Simulation summary

- Na<sub>2</sub>Br<sub>3</sub> (R-3c): optB88-vdW near-Fermi-level density of states (DOS, window half-width ≈ 0.2 eV) 0.796 states/eV per atom
- Pd<sub>2</sub>SrAs<sub>2</sub> (I4/mmm): revPBE near-Fermi-level density of states (DOS, window half-width ≈ 0.2 eV) 0.417 states/eV per atom
- NiAs-type MoN: r2SCAN+SOC near-Fermi-level density of states (DOS, window half-width ≈ 0.2 eV) 0.837 states/eV per atom, ⟨v<sub>F</sub>⟩ 3.473 10⁵ m/s
- rock-salt HgTe (Fm-3m): WC near-Fermi-level density of states (DOS, window half-width ≈ 0.2 eV) 0.563 states/eV per atom, ⟨v<sub>F</sub>⟩ 8.476 10⁵ m/s
- NbSiC<sub>2</sub> (P3m1): LAK near-Fermi-level density of states (DOS, window half-width ≈ 0.2 eV) 0.192 states/eV per atom
- hcp Re (P63/mmc): r²SCAN near-Fermi-level density of states (DOS, window half-width ≈ 0.2 eV) 0.800 states/eV per atom, ⟨v<sub>F</sub>⟩ 5.722 10⁵ m/s
- In<sub>3</sub>Lu (Pm-3m), fixed LaIn<sub>3</sub> cell: DFT-LDA (remark: doubtful) near-Fermi-level density of states (DOS, window half-width ≈ 0.2 eV) 0.410 states/eV per atom, ⟨v<sub>F</sub>⟩ 7.966 10⁵ m/s
- Mn3Ga (Fm-3m), on the lattice of Mn3Si: GGA-PBE near-Fermi-level density of states (DOS, window half-width ≈ 0.2 eV) 1.271 states/eV per atom, ⟨v<sub>F</sub>⟩ 1.575 10⁵ m/s, spin polarization P close to the Fermi level 30.36 %, largest atomic spin magnetic moment 1.100 Bohr magnetons [expt.: unstrained Mn3Ga (I4/mmm): ordered moment = 3 μB (powder, for Mn, neutron diffraction)]
- Nb<sub>2</sub>Zr<sub>2</sub>HfC<sub>2</sub>N<sub>3</sub> (Imm2), +1.6% [100] uniaxial strain: GGA-PBEsol near-Fermi-level density of states (DOS, window half-width ≈ 0.2 eV) 0.321 states/eV per atom, ΔE vs. the undeformed cell 3.711 meV atom⁻¹, σ (uniaxial, tension positive) 6.666 GPa
- WTiS<sub>3</sub>Se (P3m1), (0001) biaxial strain, ε = -0.75%: GFN1-xTB (tight binding) near-Fermi-level density of states (DOS, window half-width ≈ 0.2 eV) 0.449 states/eV per atom, ΔE vs. the undeformed cell 1.241 meV atom⁻¹, average in-plane normal stress (+ tensile, − compressive) -1.525 GPa
- Mg<sub>2</sub>CaLi (P4/mmm), (001) biaxial strain, ε = +1.2%: GGA-PBEsol near-Fermi-level density of states (DOS, window half-width ≈ 0.2 eV) 0.560 states/eV per atom, ΔE vs. the undeformed cell 1.009 meV atom⁻¹, average in-plane normal stress (+ tensile, − compressive) 0.505 GPa
- Pd<sub>3</sub>TaTi<sub>2</sub>Si<sub>3</sub> (Amm2), shear strain of +1.5% between the [010] and [100] directions: r²SCAN near-Fermi-level density of states (DOS, window half-width ≈ 0.2 eV) 0.440 states/eV per atom, ΔE vs. the undeformed cell 1.295 meV atom⁻¹, shear stress component 1.861 GPa